Simulation summary

r2SCAN run on tetragonal MgCd4Te5 in I-4 finished: volume = 34.9 Å3/atom
HSE06 run on AgAuC2N2S2 in Pmn21 finished: volume = 22.2 Å3/atom
HSE12 run on tetragonal Sc2GaAlN4 in P4/mmm finished: volume = 10.2 Å3/atom
PET-OMAD-S (machine-learned potential) run on hexagonal Ga2N in P6_3mc finished: volume = 12.5 Å3/atom
LDA run on hexagonal GeC in P-6m2 finished: volume = 11.9 Å3/atom
MS-PBEl run on orthorhombic Al4CO4 in Cmc2_1 finished: volume = 12.6 Å3/atom; vs expt.: volume 12.46 Å³/atom (diffraction)
HSE06 run on NbPtCu4 in F-43m, -1.6% biaxial strain in the (110) plane finished: volume = 12.8 Å3/atom
PET-OMat-S (machine-learned potential) run on tetragonal RuAl in I4_1/amd finished: volume = 14.0 Å3/atom; vs expt.: RuAl (Pm-3m): volume 13.39 Å³/atom (diffraction)
PET-MAD-S 1.6 (machine-learned potential) run on orthorhombic Ta3Ti2W in Cmmm finished: volume = 17.4 Å3/atom
Stillinger-Weber (force field) run on trigonal Cd5HgSe4Te2 in P3m1, +3% uniaxial deformation along [11-20] finished: volume = 30.1 Å3/atom
HSE06 run on orthorhombic BaSrCu4 in Immm finished: volume = 24.4 Å3/atom
r2SCAN run on tetragonal PtPd3Mn4 in I4/mmm, -3.6% uniaxial deformation along [100] finished: volume = 14.7 Å3/atom
PBEsol run on Au4GeBi2S in I4/mmm finished: volume = 20.9 Å3/atom
HISS run on tetragonal CoCu2SiSe4 in I-42m (remark: not the ground state) finished: volume = 21.2 Å3/atom
r2SCAN run on Ta2CoAl3 in R-3m, at 2.5 GPa finished: volume = 14.3 Å3/atom
r2SCAN run on TiSi5C6 in P3m1 finished: volume = 10.8 Å3/atom